compound	symmetry	system	measured	method	remark	result
CdHgZn2Te4	I-4	+0.75% uniaxial strain along [110]	-	PBEsol	-	mean transverse strain -0.239 %
rocksalt barium telluride	-	+3.6% uniaxial strain along [001]	-	PBEsol	without LO-TO splitting	highest zone-center phonon frequency 100 cm-1
Mn3Ni2Si	Fd-3m	+0.5% biaxial strain in the (001) plane	-	PBEsol	-	net magnetic moment 1.8 μB/atom
monoclinic iron(II) chloride	C2/m, #12	on the lattice of MnCl2	-	rSCAN	doubtful	density of states within about 0.4 eV of the Fermi level 0.814 states/eV per atom
antifluorite lithium telluride	Fm-3m, #225	at 0.5 GPa	-	PBEsol	-	computed smallest direct gap 3.179 eV
B2 LiHg	-	+1.5% uniaxial strain along [110]	-	rVV10	-	density of states within about 0.2 eV of the Fermi level 0.329 states/eV per atom; mean Fermi velocity 11.37 10⁵ m/s; energy relative to the unstrained cell 0.313 meV/atom; uniaxial stress, positive in tension 0.261 GPa
tetragonal Pb4As	I4/mmm, #139	-	-	LDA	-	volume 27 Å³/atom
Sr2HfZrO6	P4/m	-	-	LDA	doubtful: it includes the strain energy of another functional's geometry	formation energy -3.7 eV/atom
monoclinic WMoSSe3	Cm, #8	-0.8% biaxial strain in the (100) plane	-	PET-OMat-S+D3(BJ) (machine-learned potential)	-	volume 19 Å³/atom
YAlO3	R-3c	-2% biaxial strain in the (0001) plane	unstrained YAlO3 (P63/mmc): volume = 12.34 Å³/atom (diffraction)	LDA	-	volume 9 Å³/atom
WSSe	-	freestanding sheet, +0.8% biaxial strain in its plane	-	LAK	-	hole mass (harmonic mean over directions) 2.123 m_e; energy relative to the unstrained cell 1.985 meV/atom; mean in-plane stress, positive in tension 1.313 N/m
tetragonal CaOsO2Se	P4/mmm, #123	at 6 GPa	-	PBE	-	volume 16 Å³/atom